## orthorhombic NiSb2 (Pnnm)
DFT (PBE) results
lattice constant a: 5.228 Å
lattice constant b: 6.375 Å
lattice constant c: 3.887 Å
experiment: a = 5.17, b = 6.31, c = 3.83 Å (on the paper's own axes)

## trigonal Sn2GeSi (P3m1), Bi-for-Sn substitution (next to 4 Sn), 6.25% Bi-doped
r2SCAN meta-GGA results
lattice constant a: 4.272 Å
lattice constant c: 14.26 Å
mean distance from the doped site to its 4 nearest neighbours: 2.880 Å
change in volume per atom: 0.884 %

## Cu, substitutional Fe, substituted fraction x = 1/27
DFT (PBE) results
remark: doubtful: the k-mesh, or the interpolation on it, may be too coarse
lattice constant a: 3.645 Å
change in volume per atom: 0.163 %

## monoclinic SnSi3O8 (C2), Al-for-Si substitution (site 1 of 2), substituted fraction x = 1/6
DFT (PBEsol) results
lattice constant a: 7.428 Å
lattice constant b: 7.529 Å
lattice constant c: 7.462 Å
mean distance from the doped site to its 4 nearest neighbours: 1.732 Å
change in volume per atom: 11.31 %